First-principles data

| crystal | symmetry | functional | calculated direct gap Eg^dir [eV] | experiment |
|---|---|---|---|---|
| Li2AgAsSe4 | Pmn21 | hybrid DFT (HSE06) | 2.07 | - |
| Rb2LiSb | Cmcm | hybrid DFT (HSE06) | 1.56 | - |
| NaAsF6 | Fm-3m | hybrid DFT (HSE06) | 8.11 | - |
| Fr2IBr5 | Fmmm | r2SCAN+rVV10 | 2.02 | - |
| PbSeBr6 | R-3 | hybrid DFT (HSE06) | 1.91 | - |
| Cs2MgSi4 | I222 | hybrid DFT (HSE06) | 2.13 | - |
| FePdF6 | R-3 | DFT (r2SCAN) | 0.88 | - |
| CdNi2O4 | I41/amd | r2SCAN+U | 0.59 | - |
| Cr2F5 | C2/c | r2SCAN+rVV10 | 0.77 | - |
| AlPO4 | P63 | DFT (r2SCAN) | 6.44 | - |
| CrO3 | P-1 | hybrid DFT (HSE06) | 1.49 | CrO3 (Ama2): optical gap = 2.0 eV |
| RbAgHfTe3 | Cmcm | hybrid DFT (HSE06) | 0.37 | - |
| EuOF | P4/nmm | hybrid DFT (HSE06) | 3.04 | - |
| AgFeO2 | Pna21 | DFT-PBE | 0.52 | AgFeO2 (3-layer polytype, R-3m): optical gap = 1.82 eV (powder, diffuse reflectance) |
| BaAg4TeSe2 | Cmcm | hybrid DFT (HSE06) | 0.70 | - |
| LiBaI3 | P21/m | hybrid DFT (HSE06) | 4.12 | - |